Simulation summary

Calculations on RuFe2Pt [P4/mmm] with MACE-MPA-0 (machine-learned potential) (remark: not the ground state; without LO-TO splitting) yield a highest Γ-point phonon frequency of 199 cm-1.
With r2SCAN, we obtain for MgSiN2 [P3m1] (remark: without LO-TO splitting) a highest Γ-point phonon frequency of 1058 cm-1. Experiment gives MgSiN2 (wurtzite-derived orthorhombic, Pna21) a highest zone-centre phonon of 1026 cm⁻¹ (powder, Raman).
With r2SCAN+SOC, we obtain for Na2CdGe [#216] (remark: without LO-TO splitting) a highest Γ-point phonon frequency of 198 cm-1.
With r2SCAN, we obtain for LuNiP [F-43m] (remark: without LO-TO splitting) a highest Γ-point phonon frequency of 246 cm-1.
Calculations on Pb3Ge8C [#6] with PET-OMat-S (machine-learned potential) (remark: without LO-TO splitting) yield a highest Γ-point phonon frequency of 679 cm-1.
Calculations on NiCuAl2 [#123] with PBEsol (remark: without LO-TO splitting) yield a highest Γ-point phonon frequency of 351 cm-1.
With r2SCAN, we obtain for AuMnSi [#216] (remark: without LO-TO splitting) a highest Γ-point phonon frequency of 225 cm-1.
With SevenNet-0 (machine-learned potential), we obtain for ordered In0.5Ga0.5P [#115] (on the lattice of InGaAs2) (remark: without LO-TO splitting) a highest Γ-point phonon frequency of 265 cm-1. When unstrained In0.5Ga0.5P (alloy, F-43m) is measured, the highest zone-centre phonon is 372 cm⁻¹ (infrared transmission).
With r2SCAN+D4, we obtain for CuAu-ordered Ga2PAs [P-4m2] (remark: without LO-TO splitting) a highest Γ-point phonon frequency of 357 cm-1.
With LDA, we obtain for ordered Sn0.125Si0.375Ge0.5 [#215] (remark: without LO-TO splitting) a highest Γ-point phonon frequency of 393 cm-1.
With PET-MAD-S 1.6 (machine-learned potential), we obtain for WC-type NbN [P-6m2] (+3% uniaxial strain along [1-100], other dimensions held) (remark: without LO-TO splitting) a highest Γ-point phonon frequency of 512 cm-1.
With r2SCAN, we obtain for LiInOTe [#25] (-1.5% biaxial strain in the (001) plane) (remark: doubtful: it relaxed to a cell whose proportions differ from the given one's by over 8%; without LO-TO splitting) a highest Γ-point phonon frequency of 441 cm-1.